We ran DFT-HSE06 on VTaO4 (Cmmm, orthorhombic) and found that its ΔE_f is -2.87 eV per atom. We ran r²SCAN+rVV10 on Ca4NH5 (Immm) and found that its ΔE_f is -0.75 eV per atom. When LiSbS (P4/nmm, tetragonal) is calculated with r²SCAN+rVV10, the ΔE_f is -0.82 eV per atom. When Ba2MgB2O6 (R-3m, rhombohedral) is calculated with DFT-r2SCAN, the ΔE_f is -3.02 eV per atom. When Pd5LaSb (P4/mmm, tetragonal) is calculated with r²SCAN+rVV10, the ΔE_f is -0.63 eV per atom. We ran DFT-r2SCAN on CsCl-type BiTh and found that its ΔE_f is -0.66 eV per atom. We ran revTPSS on Ag2Pd (P-3m1, trigonal) and found that its ΔE_f is -0.05 eV per atom. When B2 ZnMn is calculated with DFT-r2SCAN, the ΔE_f is -0.11 eV per atom. When Pt8Ti (I4/mmm, tetragonal) is calculated with DFT-r2SCAN, the ΔE_f is -0.49 eV per atom. When CdRbGeAs2 (P-1, triclinic) is calculated with r²SCAN+rVV10, the ΔE_f is -0.40 eV per atom. When Cu2AgPS4 (Pmn2_1, orthorhombic) is calculated with DFT-r2SCAN, the ΔE_f is -0.34 eV per atom. When CrAlMgS4 (Imma, orthorhombic) is calculated with DFT-r2SCAN, the ΔE_f is -1.33 eV per atom. When CoZrGe2 (Pbam, orthorhombic) is calculated with DFT-r2SCAN, the ΔE_f is -0.51 eV per atom. When Ti2N (P4/nmm) is calculated with DFT-r2SCAN, the ΔE_f is -1.37 eV per atom. In the lab, Ti2N (P42/mnm) shows a formation enthalpy of -397.4 kJ/mol (handbook value quoted as experimental). We ran DFT-r2SCAN on TaBeB (P-6m2) and found that its ΔE_f is -0.73 eV per atom. When YGe3 (Cmcm, orthorhombic) is calculated with DFT-PBEsol, the ΔE_f is -0.54 eV per atom. We ran DFT-r2SCAN on A15 Mo3Si (Pm-3n, cubic) and found that its ΔE_f is -0.33 eV per atom. Experiment gives it a formation enthalpy of -27.82 kcal/mol, or -0.3016 eV/atom (298 K). We ran DFT-r2SCAN on MgGa2GeN4 (Pmn21) and found that its ΔE_f is -0.69 eV per atom. We ran r²SCAN+rVV10 on TiPb3O5 (Pmmn, orthorhombic) and found that its ΔE_f is -2.00 eV per atom. When Tc2Nb3 (P4/mmm, tetragonal) is calculated with r²SCAN+rVV10, the ΔE_f is -0.34 eV per atom. We ran DFT-r2SCAN on Co2ThH6 (P6/mmm, hexagonal) and found that its ΔE_f is -0.33 eV per atom. We ran r²SCAN+rVV10 on Al2InSb3 (Cc, monoclinic) and found that its ΔE_f is -0.23 eV per atom. When Tl4Sc3 (R-3, rhombohedral) is calculated with DFT-r2SCAN, the ΔE_f is -0.25 eV per atom. We ran DFT-r2SCAN on ScEuGe (I4/mmm, tetragonal) and found that its ΔE_f is -0.75 eV per atom. When Ba3Cr2MoO9 (P63/mmc) is calculated with DFT-r2SCAN, the ΔE_f is -2.78 eV per atom. We ran DFT-r2SCAN on ZnCu3 (P-6m2, hexagonal) and found that its ΔE_f is -0.03 eV per atom. When ZnCu3 (phase not stated) is measured, the formation enthalpy is -30.1 kJ/mol (298 K). We ran r²SCAN+rVV10 on ZnCdHg2S4 (I-42m, tetragonal) and found that its ΔE_f is -0.53 eV per atom. We ran r²SCAN+rVV10 on monoclinic GaTe and found that its ΔE_f is -0.42 eV per atom. Experimentally, it has a formation enthalpy of -78 kJ/mol, or -0.40421 eV/atom (298 K, calorimetry). We ran DFT-r2SCAN on Ca2RhIrO6 (C2/m) and found that its ΔE_f is -1.93 eV per atom. When Cd4HgS5 (R3m, rhombohedral) is calculated with r²SCAN+rVV10, the ΔE_f is -0.67 eV per atom. We ran DFT-r2SCAN on SnMn3Ge2 (P6/mmm, hexagonal) and found that its ΔE_f is -0.07 eV per atom. We ran DFT-r2SCAN on Pt4Mg2Si3 (Cmce, orthorhombic) and found that its ΔE_f is -0.78 eV per atom.